Calculated properties

1. SiO2 (P6222): PBE+D3(BJ) (remark: doubtful: it includes the strain energy of another functional's geometry) enthalpy of formation -2.82 eV per atom; vs experiment: SiO2 (α): formation enthalpy -910.7 kJ/mol, or -3.146 eV/atom (single crystal, 298.15 K, calorimetry)
2. Ti4CN3 (R-3m): GGA-PBEsol mean density of states in a window of roughly ±0.2 eV centred on E_F 0.353 states/eV per atom
3. SnSi5C6 (P31m): GW (G₀W₀@PBE) calculated lowest direct band-gap energy E_dir 3.196 eV
4. Cr3Si (Pm-3n): GGA-PBE mean atomic volume 11.4 Å³/atom; vs experiment: volume 11.81 Å³/atom (diffraction)
5. CuBiSCl2 (Cmcm), +2% uniaxial strain along [100], other dimensions held: LDA conduction-band effective mass 0.36 m₀
6. NiIr2Ge2Si (P3m1): r²SCAN calculated band gap E_g 0.00 eV
7. WS3 (Pm-3m), +2.4% biaxial strain parallel to (111): PET-OMAD-S (machine-learned potential) mean atomic volume 25.3 Å³/atom
8. V4SrCs2O12 (P4/mmm), uniaxial strain ∥ [001]: -3%: GLLB-SC conduction-band effective mass 3.08 m₀
9. InGaAl2O6 (R3), at 5 GPa: GGA-PBEsol volume strain ε_V -2.271 %
10. GaAlBi2 (P3m1): GGA-PBEsol enthalpy of formation 0.09 eV per atom
11. B20 RuGe (P213), -0.75% biaxial strain in the (001) plane: AM05 (remark: doubtful: the gap is so narrow that the bands may be crossed or inverted) calculated lowest direct band-gap energy E_dir 0.233 eV; vs experiment: unstrained RuGe (B20 cubic, P213): band gap 0.15 eV (ceramic, electrical resistivity)
12. In3Lu (Pm-3m): GGA-PBEsol mean density of states in a window of roughly ±0.2 eV centred on E_F 0.421 states/eV per atom, G_VRH 28.50 GPa, isotropic Young's modulus in the Voigt–Reuss–Hill (VRH) scheme 74.28 GPa, elastic stiffness coefficient c11 97.79 GPa, elastic stiffness coefficient c12 45.49 GPa, elastic stiffness coefficient c44 30.18 GPa
13. VN (P63/mmc), at a pressure of 9 GPa: GFN1-xTB (tight binding) mean atomic volume 7.2 Å³/atom; vs experiment: VN (Fm-3m) at ambient pressure: volume 8.79 Å³/atom (diffraction)
14. ordered GeS0.25Se0.75 (Pm), -0.5% biaxial strain parallel to (001): rev-vdW-DF2 largest Ge–ligand distance in the first coordination shell 2.600 angstrom, ε_zz (z normal to the (001) plane) 0.136 %
15. Mn2TlIn3O8 (R3m): r²SCAN total magnetic moment per atom 0.01 μ_B/atom
16. AlGe2TaO6 (Fm-3m), using the ScGe2TaO6 cell parameters: GGA-PBEsol calculated band gap E_g 1.73 eV
17. MoHfN2 (C2/m): LDA (VWN) calculated band gap E_g 0.00 eV
18. Ga2MoMn (P21/m): WC mean density of states in a window of roughly ±0.2 eV centred on E_F 0.596 states/eV per atom, spin polarisation near the Fermi level -8.01 %, maximum local spin moment 2.535 Bohr magnetons
19. ordered Sn0.125Ge0.875 (R3), +3.6% biaxial strain parallel to (0001), zero out-of-plane strain: GFN1-xTB (tight binding) mean density of states in a window of roughly ±0.2 eV centred on E_F 0.395 states/eV per atom, strain energy per atom 25.27 meV atom⁻¹, average in-plane stress (tensile positive) 4.404 GPa
20. SnPb4Se5 (I4/mmm): revTPSS enthalpy of formation -0.56 eV per atom
21. MoW2S3Se3 (Cm), +1.6% biaxial strain parallel to (001): PBE+D3(BJ) calculated lowest direct band-gap energy E_dir 1.480 eV
22. Ta3Ge (Pm-3n), using the V3Ge cell parameters: GGA-PBEsol calculated band gap E_g 0.00 eV; vs experiment: unstrained Ta3Ge (phase not stated): band gap 0 eV (a metal, no gap)
23. VTiO4 (I-4m2): GGA-PBEsol mean density of states in a window of roughly ±0.2 eV centred on E_F 0.515 states/eV per atom, spin polarisation near the Fermi level 88.85 %, maximum local spin moment 0.720 Bohr magnetons
24. AgInCl4 (C2/m): PET-OMAD-S+D3(BJ) (machine-learned potential) bulk modulus B 23 GPa
25. Tl5Te3 (I4/mcm), +2% biaxial strain parallel to (100), zero out-of-plane strain: rev-vdW-DF2 calculated band gap E_g 0.00 eV; vs experiment: unstrained Tl5Te3 (body-centered tetragonal, I4/mcm): band gap 0 eV (a metal, no gap)
26. LiO2 (Fd-3m): GGA-PBE (remark: doubtful) mean density of states in a window of roughly ±0.4 eV centred on E_F 2.164 states/eV per atom
27. MnAg6O5 (Cmcm): r²SCAN calculated gap between occupied and unoccupied bands at the sampled k-points (may overestimate the band gap, reported as 0 below 0.1 eV) 0.18 eV
28. ordered HgTe0.75Se0.25 (P-43m): GGA-PBEsol lattice parameter along the a axis 6.426 angstrom, crystal density 7.910 g/cm^3, ⟨d_NN⟩ 2.741 angstrom
29. Ba2SbTaO6 (R-3): GGA-PBE enthalpy of formation -2.52 eV per atom
30. MoSeTe (Pm), +0.8% biaxial strain in the (001) plane: HSE06@PBE calculated band gap E_g 1.10 eV
31. MgHg2ZnO4 (Pmmm): r2SCAN+rVV10 calculated band gap E_g 0.00 eV
32. m-ZrLi2O3, +0.5% biaxial strain parallel to (001): GGA-PBE lattice parameter along the a axis 5.482 angstrom, unit cell dimension b 9.121 angstrom, unit cell dimension c 5.454 angstrom, crystal density 4.052 g/cm^3, ⟨d_NN⟩ 2.084 angstrom, minimum first-shell distance around Li 2.057 angstrom; vs experiment: ZrLi2O3 (C2/c): a = 5.422, b = 9.022, c = 5.419 Å (neutron powder diffraction, on the paper's own axes); unstrained ZrLi2O3 (C2/c): density 4.15 g/cm³